Simulation summary

Hf$_3$VB$_4$ (Pm, No. 6) by PBE → V/N 12 Å³/atom
wurtzite SiGe (P6$_3$mc, No. 186), biaxially strained by -2.4% in the (0001) plane by GFN1-xTB (tight binding) → V/N 22 Å³/atom
Ti4CN3 (Cmmm) by GFN1-xTB (tight binding) → V/N 9 Å³/atom
In$_2$NAs (Pm, No. 6) by PBEsol → V/N 21 Å³/atom
Y$_2$Cl$_3$ (yttrium sesquichloride) (C2/m, No. 12), biaxially strained by +2.4% in the (001) plane by PBE → V/N 28 Å³/atom
BAs (boron arsenide) (P6$_3$/mmc, No. 194) by GFN1-xTB (tight binding) (remark: doubtful: it relaxed to a cell whose proportions differ from the given one's by over 8%) → V/N 12 Å³/atom [measured: BAs (F-43m): volume 13.63 Å³/atom (diffraction)]
FeCoPdNi (Pmmm), -3% uniaxial strain along [010] by PBE → V/N 12 Å³/atom
CdPbSe$_2$ (P4mm, No. 99), pressure: 2 GPa by vdW-DF-cx → V/N 26 Å³/atom
rock-salt barium sulphide, pressure: 0.5 GPa by r2SCAN → V/N 33 Å³/atom [measured: BaS (Fm-3m) at ambient pressure: volume 32.58 Å³/atom (diffraction)]
GeSi$_2$O$_6$ (C222, No. 21), -1% [001] uniaxial strain by PBE → V/N 15 Å³/atom
Pt$_3$Zn$_3$SnSb (Pmm2, No. 25), biaxially strained by -0.75% in the (100) plane by PET-MAD-S 1.6 (machine-learned potential) (remark: doubtful: it relaxed to a cell whose proportions differ from the given one's by over 8%) → V/N 17 Å³/atom
HfZr2Ta3N6 (Pmm2), -0.5% biaxial strain in the (010) plane by PBE → V/N 11 Å³/atom
K2TaNbO6 (P4/mmm), at 10 GPa by PBE → V/N 12 Å³/atom
diaspore (HAlO$_2$) (Pnma, No. 62) by r2SCAN → V/N 7 Å³/atom [measured: volume 7.38 Å³/atom (diffraction)]
YAgSn (P$\bar{6}$2m, No. 189) by PBEsol → V/N 23 Å³/atom
spinel cadmium chromium sulfide, NSP calculation by LDA → V/N 17 Å³/atom [measured: CdCr2S4 (Fd-3m): volume 19.05 Å³/atom (diffraction)]